crystal  symmetry  system  experimental value  functional  remark  result
ordered In0.25Ga0.75Se0.625S0.375  P3m1, #156  Cd substitutional on Ga (site 2 of 6), with 16.7% cadmium  -  PBE+D3(BJ)  doubtful  unit-cell parameter c 31.84 angstrom
Ga2CS  R3m, #160  -  -  PBEsol  -  unit-cell parameter c 18.27 angstrom
ordered Mg0.5Zn0.5GeO2  Pm, #6  -  -  PBEsol  doubtful  unit-cell parameter c 6.742 angstrom
rhenium trioxide  P6322, #182  biaxially strained by +1.5% in the (0001) plane  unstrained ReO3 (P6322): a = 4.85, c = 4.48 Å (powder X-ray diffraction)  PBEsol  doubtful  unit-cell parameter c 4.398 angstrom
RuPt  P4/mmm, #123  Pd substitutional on Pt, 6.25% Pd-doped, under -1.6% (001) epitaxial strain  -  PBEsol  doubtful: the k-mesh, or the interpolation on it, may be too coarse  unit-cell parameter c 3.930 angstrom; mean dopant–neighbour distance over the 12 closest atoms 2.699 angstrom; ΔV_atom/V_atom -0.154 %
NbSiC2  P3m1  Ga substituting for Si (site 2 of 2), 25% Ga  -  LDA  doubtful  unit-cell parameter c 10.88 angstrom; mean dopant–neighbour distance over the 4 closest atoms 2.015 angstrom; ΔV_atom/V_atom 2.737 %
alpha-germanium telluride  -  -  a = 4.162, c = 10.672 Å (polycrystal, 295 K, XRD)  PBE  doubtful  unit-cell parameter c 10.92 angstrom
BiVSe4  P-6m2, #187  Pb substitutional on Bi, 1 out of 4  -  PBE+D3(BJ)  doubtful  unit-cell parameter c 13.05 angstrom